Calculated properties

| Crystal | Space group | System | Functional | Mean atomic volume [Å3/atom] | measured |
|---|---|---|---|---|---|
| ordered Zr0.5Hf0.5Ga2 | P6/mmm | - | PBEsol | 17.1 | - |
| hexagonal La2O2S | P-3m1 | - | MACE-MPA-0 (machine-learned potential) | 19.9 | volume 19.70 Å³/atom (diffraction) |
| Nb3CrN3 | Immm | - | r2SCAN+rVV10 | 11.2 | - |
| Hg4SnSe5 | R-3m | - | MACE-MPA-0 (machine-learned potential) | 25.1 | - |
| CoSe2 (cobalt diselenide) | C2/m | P = 3 GPa | r2SCAN+rVV10 | 16.4 | CoSe2 (Pa-3) at ambient pressure: volume 16.76 Å³/atom (diffraction) |
| Co3Sn4 | R-3m | - | r²SCAN | 17.0 | - |
| ScCu7O12 | Im-3 | biaxial ε∥ = +1.5%, (110) plane | r²SCAN | 9.4 | - |
| InTlF6 | R-3 | - | PBEsol | 15.6 | - |